Calculated properties

Bi1 Sn1 (Cmce), (001) slab, 13.0-Å-thick slab by GGA-PBE (remark: doubtful: it includes the strain energy of another functional's geometry) => surface energy γ 0.39 J/m2
PdNiGe2 (Pmn21), (100) surface, 7.0 Å film by r²SCAN (remark: doubtful: it includes the strain energy of another functional's geometry) => surface energy γ 1.36 J/m2
O2 Ti1 (Fd-3m) by r²SCAN => theoretical largest gap near EF 3.707 eV, theoretical energy separation between the highest filled and lowest empty states 3.707 eV [lab value: O2 Ti1 (phase not stated): band gap 3.0 eV (bulk)]
H1 Ta1 V1 (Cm) by GGA-PBEsol (remark: without LO-TO splitting) => maximum zone-center phonon frequency (no LO-TO splitting) 1549 1/cm
Ca1 I6 Mg2, neutral vacancy on the I sublattice (next to 3 Mg) in a sheet, simulation box of 27 atoms by HSE06 => theoretical largest gap near EF 2.750 eV, theoretical energy separation between the highest filled and lowest empty states 1.146 eV, net spin magnetisation per cell 1 μB, maximum local spin moment 0.048 μB
tetragonal GeS2 (I-42d), (110) surface, 11.8 Å film by PBEsol+D3(BJ) => EA 4.58 eV
rhombohedral SbI3 (R-3) by LDA (remark: doubtful: it includes the strain energy of another functional's geometry) => heat of formation -0.70 eV atom⁻¹ [lab value: formation enthalpy -100.4 kJ/mol (hexagonal, 298 K)]
TiRuNiGa (P4mm), (110) surface, 4.3 Å film by PW91 => work function φ 4.34 eV
Au1 Cu1 Hf4 (C2/m), (100) slab, 17.2-Å-thick slab by revPBE => N(E) within ~0.2 eV of EF 1.151 states/eV per atom
S1 Se1 Sn1 (Imma), (110) slab, 5.3-Å-thick slab by r²SCAN => EA 4.67 eV
InGaAlP3 (Cm), (010) surface, 7.9 Å film by r²SCAN => EA 4.01 eV
Bi1 In1 Se3, neutral vacancy on the Se sublattice (next to 1 Bi and 2 In) in a sheet, simulation box of 20 atoms by PBE+D3(BJ) (remark: doubtful) => work function φ 4.86 eV
Ba1 Na3 P3 Sr2 (Amm2) by GGA-PBEsol => average distance between Ba and its 11 nearest neighbours 3.422 Å
As5 Ga2 In3 (Cm), (010) slab, 8.5-Å-thick slab by PET-OMAD-S (machine-learned potential) => surface energy γ 0.54 J/m2
Al6 Nb1 Ta1 (C2/m), (010) slab, 3.8-Å-thick slab by GGA-PBEsol => N(E) within ~0.2 eV of EF 1.006 states/eV per atom
Ta4InTe4Se4 (F-43m), (001) surface, 11.2 Å film by PET-OMat-S (machine-learned potential) => surface energy γ 0.18 J/m2
Hg1 K1 Sb1 (P63/mmc), (11-20) slab, 9.6-Å-thick slab by GGA-PBEsol => EA 3.15 eV
corundum-type Ga2O3 by LDA => theoretical energy gap 2.30 eV [lab value: band gap 5.1 eV (α, corundum)]
cubic SrF2 (Fm-3m), (111) surface, 9.9 Å film by r²SCAN => ionisation energy 8.09 eV [lab value: SrF2 (Fm-3m): ionisation energy 10.96 eV (printed as work function, counted from valence band top)]
zinc-blende AlAs (F-43m) by GGA-PBEsol => V/N 23.2 A^3/atom [lab value: volume 22.67 Å³/atom (diffraction)]
zinc-blende BeS (F-43m) by r²SCAN => ⟨ε∞⟩ 4.940, long-wavelength index of refraction (isotropic average) 2.223, Δn (ne − no) 0.000
Cs1 K1 S3 (Cmc21) by GGA-PBEsol => low-frequency dielectric constant 7.7
Hf2 S8 Ti1 Zr1 (C2/m), nanosheet, thickness of 2 layers by GLLB-SC => theoretical energy gap 1.36 eV
Ir1 Ni1 Si2 (Pmn21) by r2SCAN+rVV10 => N(E) within ~0.4 eV of EF 0.183 states/eV per atom
hexagonal InGaO3 (P63/mmc) by HSE06@PBE => theoretical direct band gap 3.411 eV [lab value: InGaO3 (β-Ga2O3 type, C2/m): band gap 3.3 eV (approximate)]
Pt1 S4 Sn1 (P2/m) by PBE+D3(BJ) (remark: doubtful) => low-frequency dielectric constant 17.1
As1 Ga2 P2 Sb1 (Imm2), (100) slab, 3.9-Å-thick slab by GGA-PBE => ionisation energy 5.11 eV
wurtzite MgTe (P63mc), (10-10) slab, 11.9-Å-thick slab by HSE06@PBE => theoretical direct band gap 3.293 eV [lab value: bulk MgTe (β, wurtzite, P63mc): band gap 3.49 eV (direct)]
Ge1 Sb2 Sc2 Te7 (P3m1), As at the Te position (site 3 of 7), 1/21 substitution by rVV10 => substitutional energy 1.39 eV
Ca1 Ge1 H2 O4 (I-42d) by GGA-PBEsol => average electron effective mass 0.43 m₀
Hf1 O8 Si2 Zr1 (I-4m2), neutral Zr-on-Si antisite defect (site 2 of 2), 36-site supercell, all Δμ = 0 relative to the elemental phases by GGA-PBE => formation energy E_f 1.38 eV
SrPbHfTiO6 (I-4), V substituting for Ti, 1 in 4 by GGA-PBEsol => net spin magnetisation per cell 1 μB, maximum local spin moment 0.691 μB